DFT results

Ga2O3 (gallium oxide) in P-3m1 was studied in HSE06, where its calculated least direct gap equals 2.82 eV. In experiments on Ga2O3 (β, C2/m), the smallest direct gap is 4.9 eV (ARPES). Ti18Al5Ge7N9 in Cm was studied in r2SCAN, where its volume equals 13 Å³/atom. GdIn6GaSe20 in P1 was studied in r²SCAN+rVV10 (remark: the magnetic order is undecided), where its largest atomic moment equals 6.97 μB, its magnetisation equals 0.10 T and its lead of parallel spins over the best other order equals 0.0 meV per magnetic atom. Within r2SCAN, BaSrPd4Si4 in P4/mmm is found to have a volume of 20 Å³/atom. TiGe2F8 in C2/m was studied in r²SCAN+U+rVV10, where its volume equals 14 Å³/atom. Within HSE06, Hf7AsO16 in P1 is found to have a calculated band gap of 3.1 eV. Mg4Sb2O9 in P-3c1 was studied in r2SCAN, where its shear modulus equals 91 GPa and its Young's modulus equals 229 GPa. SrCu4As2 in R-3m (slab: large) was studied in r2SCAN, where its adsorption energy of CO by r2SCAN equals -0.95 eV. Within an estimate of Ce³⁺'s light (PBEsol ΔSCF and a learned potential's force constants, scaled to measurement), SrAlSiN3 in Cc is found to have an estimated energy of Ce³⁺'s 5d-4f emission of 2.52 eV. Within HSE06, MgMoN2 in R3m is found to have a calculated band gap of 1.4 eV. SrTi(BO3)2 in R-3 was studied in r²SCAN+rVV10, where its bulk modulus equals 124 GPa. The (211) surface of In8Bi in I4/mmm was studied in r²SCAN+rVV10, where its surface energy equals 0.5 J/m2. The (111) surface of BaCu2Se2 in Pnma was studied in r2SCAN, where its surface energy equals 0.5 J/m2. Ac3SnC in Pm-3m was studied in r²SCAN+rVV10, where its formation energy equals -0.4 eV/atom. Within r²SCAN+rVV10, the Sr2BiAlS5(011) surface in Pnma is found to have an ionization energy of 5.2 eV. Fe8Co2Ge in C2/m was studied in r2SCAN, where its volume equals 12 Å³/atom.